{"formula": "thallium pyrovanadate (Tl₄V₂O₇)", "sg": "P6₃mc", "xc": "r2SCAN+rVV10", "cell volume per atom [Å^3/atom]": 21, "experimental value": "Tl4V2O7 (P-3m1): volume 18.17 Å³/atom (293 K, diffraction)"}
{"formula": "NaSeO₂F", "sg": "Cc", "xc": "HSE06 hybrid DFT", "calculated energy band gap [eV]": 4.5}
{"formula": "NaAsS₂", "sg": "P2₁", "xc": "HSE06 hybrid DFT", "calculated energy band gap [eV]": 2.2, "experimental value": "NaAsS2 (P21/c): band gap 2.23 eV"}
{"formula": "LaCd₂Si₂", "sg": "I4/mmm", "xc": "r2SCAN meta-GGA", "cell volume per atom [Å^3/atom]": 23}
{"formula": "anti-K2NiF4-type Ca₄Bi₂O", "xc": "r2SCAN meta-GGA", "electronic contribution to the dielectric constant from r2SCAN": 8.69}
{"formula": "Hg₂NbCl₇", "sg": "Cc", "xc": "r2SCAN meta-GGA", "magnetic moment per atom [μB per atom]": 0.0}
{"formula": "Ba₃O₂Te", "sg": "Immm", "xc": "r2SCAN meta-GGA", "static dielectric constant κ": 21}
{"formula": "RbTlH₂S₂", "sg": "I4/m", "xc": "HSE06 hybrid DFT", "calculated min. direct gap [eV]": 2.94, "crystal density [g cm⁻³]": 4.36, "energy above the convex hull of competing phases [meV per atom]": 31}